DFT results

## calcite-type FeCO3
GGA-PBEsol results
computed band gap: 0.00 eV

## ordered Hf0.5Ti0.5O2 (space group I-4m2, tetragonal), (1+1) SL
GW (G0W0@PBE) results
computed band gap: 3.87 eV
observed: Hf0.5Ti0.5O2 (orthorhombic, Pbcn): optical gap = 3.42 eV (film, as deposited, indirect allowed transition, XPS Hf:Ti 0.48:0.52, optical absorption)

## Ga1 In2 Se4, 2D form, 180°-twisted bilayer, Se-on-Se stacking
LDA results
computed band gap: 0.00 eV

## ordered W0.5Mo0.5S2 (space group P-6m2, hexagonal)
MS2 results
computed band gap: 0.96 eV
observed: W0.5Mo0.5S2 (alloy, P63/mmc): band gap = 1.4 eV (photoluminescence at ambient conditions)

## AlBNP (space group P3m1)
PBE0@PBE results
computed band gap: 2.75 eV

## ordered In0.5Al0.25Ga0.25P0.25As0.75 (space group R3m, rhombohedral), (1+1) SL
r²SCAN results
computed band gap: 0.36 eV

## ordered In0.5Al0.5Sb0.25As0.5P0.25 (space group Pmm2, orthorhombic), (1+1) SL
PBE0 results
computed band gap: 1.77 eV

## ordered CdS0.5Te0.25Se0.25 (space group I-42m, tetragonal)
HSE06@PBE results
computed band gap: 1.46 eV

## Ag1 Cu2 In1 (space group P4/mmm, tetragonal)
GGA-PBEsol results
computed band gap: 0.00 eV

## rock-salt TiN
vdW-DF-C09 results
computed band gap: 0.00 eV
observed: band gap = 0 eV (rock-salt (B1), a metal, no gap)

## ordered ScTa0.5Nb0.5O4 (space group P2, monoclinic), (1+1) SL
r²SCAN results
computed band gap: 4.33 eV

## ordered LaTeBr0.5Cl0.5 (space group Pmc2_1, orthorhombic), (1+1) SL
HSE results
computed band gap: 1.45 eV